Simulation summary

- Na4AgI5 (Immm): PBEsol (remark: without LO-TO splitting) highest-frequency Γ mode without LO–TO splitting 165 cm^-1
- BaInAl2Ge (Imm2): SevenNet-l3i5 (machine-learned potential) (remark: without LO-TO splitting) highest-frequency Γ mode without LO–TO splitting 258 cm^-1
- Hf4PbGe (I422): r2SCAN (remark: without LO-TO splitting) highest-frequency Γ mode without LO–TO splitting 240 cm^-1
- Ag2HgGeSe3Te (Cm, No. 8), at 2 GPa: PET-OMAD-S+D3(BJ) (machine-learned potential) (remark: without LO-TO splitting) highest-frequency Γ mode without LO–TO splitting 296 cm^-1
- β-SrGeP2O8, uniaxial strain ∥ [010]: -1%: PBEsol (remark: without LO-TO splitting) highest-frequency Γ mode without LO–TO splitting 1182 cm^-1
- LaRh2AsP (I4mm, No. 107): PBEsol (remark: without LO-TO splitting) highest-frequency Γ mode without LO–TO splitting 324 cm^-1
- Cs2ThBr5I (I4mm, No. 107): r2SCAN (remark: without LO-TO splitting) highest-frequency Γ mode without LO–TO splitting 188 cm^-1
- LaAu3B (Pm-3m, No. 221): PET-OMAD-S (machine-learned potential) (remark: without LO-TO splitting) highest-frequency Γ mode without LO–TO splitting 276 cm^-1
- YZrZn4 (F-43m, No. 216), keeping the YZrAl4 lattice: PBEsol (remark: without LO-TO splitting) highest-frequency Γ mode without LO–TO splitting 207 cm^-1
- VSn2S2Se4 (P3m1, No. 156), keeping the TaSn2S2Se4 lattice: r2SCAN+rVV10 (remark: without LO-TO splitting) highest-frequency Γ mode without LO–TO splitting 337 cm^-1
- BiSbSeTe2 (P2/m, No. 10), uniaxial strain ∥ [010]: -1.5%: rVV10 (remark: without LO-TO splitting) highest-frequency Γ mode without LO–TO splitting 159 cm^-1
- NaGaAs (C2/m, No. 12), (001) plane strained biaxially by -1%: PBEsol (remark: without LO-TO splitting) highest-frequency Γ mode without LO–TO splitting 262 cm^-1
- 27R-silicon carbide (R3m, No. 160), (0001) plane strained biaxially by -1.6%: r2SCAN (remark: without LO-TO splitting) highest-frequency Γ mode without LO–TO splitting 981 cm^-1 [experiment: unstrained SiC (3C (zinc blende), F-43m): highest zone-centre phonon 797.5 cm⁻¹ (292 K, FTIR reflectance)]
- Ca3MgCu2 (P4/mmm, No. 123), (100) plane strained biaxially by -0.5%: PET-OMat-S (machine-learned potential) (remark: without LO-TO splitting) highest-frequency Γ mode without LO–TO splitting 199 cm^-1
- ordered Cs0.5Rb0.5H2N (Pm, No. 6), (001) plane strained biaxially by -1.5%: r2SCAN (remark: without LO-TO splitting) highest-frequency Γ mode without LO–TO splitting 3441 cm^-1
- IrRhZnGa (F-43m): vdW-DF2 (remark: without LO-TO splitting) highest-frequency Γ mode without LO–TO splitting 213 cm^-1
- CaGe4O9 (C2), +1% biaxial strain in the (010) plane: PBEsol (remark: without LO-TO splitting) highest-frequency Γ mode without LO–TO splitting 857 cm^-1
- TiZn5 (Cmmm, No. 65), keeping the HfZn5 lattice: PET-MAD-S 1.6 (machine-learned potential) (remark: without LO-TO splitting) highest-frequency Γ mode without LO–TO splitting 245 cm^-1
- Mg4N2Se (Cmcm, No. 63): PBEsol (remark: without LO-TO splitting) highest-frequency Γ mode without LO–TO splitting 609 cm^-1
- Na2PdH6 (Fm-3m), +1% uniaxial strain along [001]: r2SCAN (remark: without LO-TO splitting) highest-frequency Γ mode without LO–TO splitting 2004 cm^-1
- BaN2 (C2/c), on the lattice of RaN2: r2SCAN (remark: without LO-TO splitting) highest-frequency Γ mode without LO–TO splitting 1593 cm^-1
- B2Al4P5As (P3m1, No. 156), under biaxial strain of +1.5% in the (0001) plane, other dimensions fixed: PBEsol (remark: without LO-TO splitting) highest-frequency Γ mode without LO–TO splitting 698 cm^-1
- fct iron platinum: PET-OMat-S (machine-learned potential) (remark: without LO-TO splitting) highest-frequency Γ mode without LO–TO splitting 219 cm^-1
- Ga5AlP2Sb4 (P3m1, No. 156): PET-OMAD-S (machine-learned potential) (remark: without LO-TO splitting) highest-frequency Γ mode without LO–TO splitting 346 cm^-1